DFT results

PBEsol run on pyrargyrite Ag3SbS3 (R3c) finished: theoretical band-gap energy = 0.17 eV; vs measured: band gap = 1.77 eV (single crystal, thermal gap from intrinsic conductivity, conductivity vs temperature)
PBE run on ceria (CeO2) (Fm-3m), +2% uniaxial deformation along [110] finished: volume = 13.7 Å³ per atom; vs measured: unstrained CeO2 (Fm-3m): volume = 13.20 Å³/atom (diffraction)
GW (G0W0@LDA) run on galena (PbS) (Fm-3m) finished: theoretical min. direct gap = 0.772 eV; vs measured: smallest direct gap = 0.41 eV (rocksalt, 300 K, direct)
rev-vdW-DF2 run on orthorhombic Al1 B3 N4 (Imm2), at 3 gigapascals finished: volume = 9.4 Å³ per atom
PBEsol run on NdMnO3 (Pm-3m) (remark: not the ground state) finished: theoretical band-gap energy = 0.00 eV
SevenNet-0 (machine-learned potential) run on GeSi2N4 (R3m), +3.6% biaxial strain in the (11-20) plane finished: volume = 9.6 Å³ per atom
MACE-MPA-0 (machine-learned potential) run on tetragonal C1 Ge1 Pb2 (P-4m2) finished: C44 = 23.15 GPa, VRH Poisson's ratio = 0.357, polycrystalline longitudinal sound velocity = 3.057 km/s, polycrystalline shear wave velocity = 1.442 km/s, Debye temperature ΘD from the average sound velocity = 165.3 K
PBEsol run on trigonal As5 O9 Rb3 (P31m) finished: theoretical min. direct gap = 3.010 eV